HSE06 hybrid DFT gives TiSnBO3N [P3] a theoretical smallest direct band-gap energy Eg,dir of 2.96 eV and a theoretical SOC-corrected band gap of 2.49 eV.
the study of adsorption in BEEF-vdW (on RPBE's structures) predicts that the (01-18) surface of Ti3TaC4 [R-3m] (slab: large) has a BEEF-vdW ensemble uncertainty in the H adsorption energy of 0.11 eV.
r2SCAN meta-GGA predicts that YNi4Sn [F-43m] has a theoretical density of 8.58 g/cm^3, an energy relative to the most stable decomposition products of 49 meV atom⁻¹, a cohesive energy of the solid of 4.66 eV per atom and a N(EF) of 0.82 per eV per atom.
HSE06 hybrid DFT predicts that Al4V2O9 [P-3c1] has a magnetization M of 0.00 μB per atom.
r2SCAN meta-GGA predicts that ZrAs2 [Pnma] has a formation energy from the elements of -0.96 eV per atom.
r2SCAN meta-GGA predicts that GaHf6N3 [P21/m] has a formation energy from the elements of -1.26 eV per atom.
Experimentally, Bi2O3 (alpha, monoclinic, P21/c) has a bulk modulus of 85.4 GPa (powder, 300 K, high-pressure synchrotron XRD). DFT (PBEsol) predicts that epsilon-Bi2O3 [Pccn] has a bulk modulus B0 of 27 GPa.
HSE06 hybrid DFT gives high-temperature YBO3 [C2/c] a theoretical VBM–CBM gap of 6.88 eV.
HSE06 hybrid DFT gives Hf6O11F2 [P-1] a theoretical smallest direct band-gap energy Eg,dir of 5.89 eV.
r2SCAN meta-GGA predicts that KCuZrTeSe2 [P21/m] (remark: another defect is cheaper) has a formation energy of the most stable exchange antisite pair of 2.09 eV.
DFT (PBEsol) predicts that PbSn3(PO4)4 [P21] has a magnetization M of 0.00 μB per atom.
r2SCAN+rVV10 predicts that Ca2Sc2O5 [R-3m] has a modulus of elasticity in shear of 56 GPa and a tensile modulus of 150 GPa.
r2SCAN meta-GGA gives IrZn [P-6m2] an average volume per atom of 13.8 Å3/atom.
r2SCAN+rVV10 gives the (10-1) surface of CsThCuPo3 [P21/m] a surface energy per unit area of 0.28 J m-2.
HSE06 hybrid DFT gives Tl3AsO4 [Pmn21] a formation energy from the elements of -1.03 eV per atom.
r2SCAN meta-GGA predicts that Ti7MoN8 [R-3m] has a magnetization M of 0.00 μB per atom.